Computed values

r²SCAN predicts that Ge1 Rh1 Sc1 (P-62m) has a formation energy of -0.96 eV per atom. r²SCAN gives C7 Ta4 Ti4 (R3m) (spin-paired calculation) a volume of 11.3 Å³ per atom. r²SCAN gives Al1 Co2 Ni5 (I4/mmm) a formation energy of -0.19 eV per atom. r²SCAN gives Al7 Cu24 Sc1 (Pm-3m) a volume of 12.3 Å³ per atom. a learned potential, on a structure that the potential relaxed and DFT didn't predicts that C11 Sc9 Ti2 V2 (P-1) has a volume by a learned potential, on a structure that it relaxed and DFT didn't of 12.80 Å³ per atom, a formation energy by a learned potential, on a structure that it relaxed and DFT didn't of -0.586 eV per atom and an energy above rivals by a learned potential, on a structure that it relaxed and DFT didn't of 89 meV per atom. r²SCAN predicts that Ac1 B6 (P-6m2) has a bulk modulus of 116 GPa. the study of a defect in HSE06 (with r2SCAN+rVV10's lattice and size correction) predicts that S vacancy in Mg3W4Se4S4Cl6 (P3) has a defect's acceptor level by HSE06, above the valence-band top of 1.68 eV and a defect's deepest level by HSE06, from the nearer band edge of 0.60 eV. r2SCAN+rVV10 gives As1 Cs2 In2 Sb2 (P21/c) a theoretical band gap of 1.30 eV. r2SCAN+rVV10 gives Cs1 Mg1 Si1 Te3(0001) (P-31m) a semilocal ionisation energy of 1.94 eV and a semilocal electron affinity of -0.17 eV. r2SCAN+rVV10 predicts that ordered Bi2Se1.5S1.5 (Pmc21) has a density of 7.30 g/cm³, an energy above competing phases of 11 meV/atom and a cohesive energy of 3.19 eV/atom. r²SCAN predicts that Au1 Cs2 Si1(3 1 0) (I-42m) has a surface energy of 0.11 J/m². r2SCAN+rVV10 gives cubic N2O4 (Im-3) a volume of 12.2 Å³ per atom. Experiment gives it a volume of 12.94 Å³/atom (100 K, diffraction). r²SCAN gives TiOsIrGa (F-43m) a bulk modulus of 263 GPa. r2SCAN+rVV10 predicts that Rb1 Te20 Y7 (P-1) has a theoretical band gap of 0.14 eV. r2SCAN+rVV10 predicts that Ba4 Br1 Te3 (I4/mmm) has a density of 5.10 g/cm³, an energy above competing phases of 4 meV/atom, a cohesive energy of 4.31 eV/atom and a states at Fermi level of 0.30 per eV per atom. r²SCAN predicts that As1 Au1 O6 Te1 (C2) has a volume of 14.5 Å³ per atom.